Computed values

Task: estimate the DFT (r2SCAN) result for monoclinic B2CdIr5MgNi (P2/m).
Answer: modulus of rigidity 108 GPa and tensile modulus 283 GPa

Task: estimate the r2SCAN+D4 result for BiSb3Te6 (R3m).
Answer: modulus of rigidity 18 GPa and tensile modulus 45 GPa
Measurements on BiSb3Te6 (alloy, R-3m) find a shear modulus of 20 GPa (ultrasonic pulse-echo). Measurements on Bi0.5Sb1.5Te3 (alloy, R-3m) find a Young's modulus of 40.1 GPa (polycrystal, mechanically alloyed, spark plasma sintered, nanoindentation).

Q: What does r2SCAN+rVV10 give for tetragonal CsGe6Nb24Te24 (P4/m)?
A: The modulus of rigidity is 13 GPa and the tensile modulus is 33 GPa.

Task: estimate the DFT (r2SCAN) result for LuScMg4Rh4 (Cmmm).
Answer: modulus of rigidity 50 GPa and tensile modulus 126 GPa

Task: estimate the DFT (r2SCAN) result for trigonal Ga3MnRu2 (P-3m1).
Answer: modulus of rigidity 76 GPa and tensile modulus 200 GPa

Task: estimate the DFT (r2SCAN) result for monoclinic CoNiSi2 (P21).
Answer: modulus of rigidity 102 GPa and tensile modulus 267 GPa

Task: estimate the DFT (r2SCAN) result for orthorhombic AsKSiTe (Pca21).
Answer: modulus of rigidity 14 GPa and tensile modulus 35 GPa

Task: estimate the r2SCAN+rVV10 result for trigonal Al3ScTe6 (P-31c).
Answer: modulus of rigidity 11 GPa and tensile modulus 27 GPa

Q: What does r2SCAN+rVV10 give for tetragonal BiPd4Pt4 (I4/mmm)?
A: The modulus of rigidity is 49 GPa and the tensile modulus is 138 GPa.

Task: estimate the DFT (r2SCAN) result for monoclinic C8Hf4S5Zr8 (Pm).
Answer: modulus of rigidity 121 GPa and tensile modulus 292 GPa

Task: estimate the DFT (r2SCAN) result for TiCoGa5 (P4/mmm).
Answer: modulus of rigidity 59 GPa and tensile modulus 153 GPa

Task: estimate the DFT (r2SCAN) result for perovskite LaNO2Zr.
Answer: modulus of rigidity 94 GPa and tensile modulus 240 GPa

Task: estimate the r2SCAN+rVV10 result for triclinic BeHg3Se5Zn (P1).
Answer: modulus of rigidity 21 GPa and tensile modulus 57 GPa

Task: estimate the DFT (r2SCAN) result for orthorhombic CrN4Zn3 (Pmn21).
Answer: modulus of rigidity 69 GPa and tensile modulus 182 GPa

Task: estimate the DFT (r2SCAN) result for orthorhombic sodium hyperoxide (Pnma).
Answer: modulus of rigidity 12 GPa and tensile modulus 31 GPa

Q: What does DFT (r2SCAN) give for Ge2SiN4 (P21/m)?
A: The modulus of rigidity is 100 GPa and the tensile modulus is 259 GPa.

Task: estimate the DFT (r2SCAN) result for orthorhombic GeSnZr (Cmcm).
Answer: modulus of rigidity 59 GPa and tensile modulus 149 GPa

Q: What does DFT (r2SCAN) give for tetragonal Al2Ca3Hf2O12Si (I41/acd)?
A: The modulus of rigidity is 81 GPa and the tensile modulus is 204 GPa.

Task: estimate the DFT (r2SCAN) result for triclinic Bi2O5S (P1).
Answer: modulus of rigidity 32 GPa and tensile modulus 79 GPa

Task: estimate the r2SCAN+rVV10 result for hexagonal AuKTe (P63/mmc).
Answer: modulus of rigidity 18 GPa and tensile modulus 46 GPa

Task: estimate the r2SCAN+U result for BeCo3Al8O16 (P63mc).
Answer: modulus of rigidity 112 GPa and tensile modulus 286 GPa

Q: What does DFT (r2SCAN) give for rhombohedral Ca3Hf4O12Sr (R3c)?
A: The modulus of rigidity is 88 GPa and the tensile modulus is 223 GPa.

Q: What does DFT (r2SCAN) give for orthorhombic CuFe2NiPt2 (Fdd2)?
A: The modulus of rigidity is 68 GPa and the tensile modulus is 183 GPa.

Task: estimate the DFT (r2SCAN) result for Sn(SO4)F2 (P21/c).
Answer: modulus of rigidity 25 GPa and tensile modulus 63 GPa

Q: What does DFT (r2SCAN) give for tetragonal Ga3LiNi2 (P4/mmm)?
A: The modulus of rigidity is 43 GPa and the tensile modulus is 114 GPa.

Task: estimate the DFT (r2SCAN) result for hexagonal Ge3O9Sb2 (P63/m).
Answer: modulus of rigidity 27 GPa and tensile modulus 65 GPa

Task: estimate the DFT (r2SCAN) result for Ho3Ni6Ge2 (Im-3m).
Answer: modulus of rigidity 72 GPa and tensile modulus 181 GPa

Q: What does DFT (r2SCAN) give for orthorhombic HfO4Sn (Amm2)?
A: The modulus of rigidity is 103 GPa and the tensile modulus is 266 GPa.

Q: What does r2SCAN+rVV10 give for monoclinic InMoNbO7 (P21/m)?
A: The modulus of rigidity is 44 GPa and the tensile modulus is 113 GPa.

Task: estimate the DFT (r2SCAN) result for Zn3TeO6 (R-3).
Answer: modulus of rigidity 39 GPa and tensile modulus 107 GPa

Q: What does DFT (r2SCAN) give for rhombohedral Al3FeNbSc (R-3m)?
A: The modulus of rigidity is 93 GPa and the tensile modulus is 223 GPa.

Q: What does DFT (r2SCAN) give for Sc2HfN3 (P63/mmc)?
A: The modulus of rigidity is 170 GPa and the tensile modulus is 410 GPa.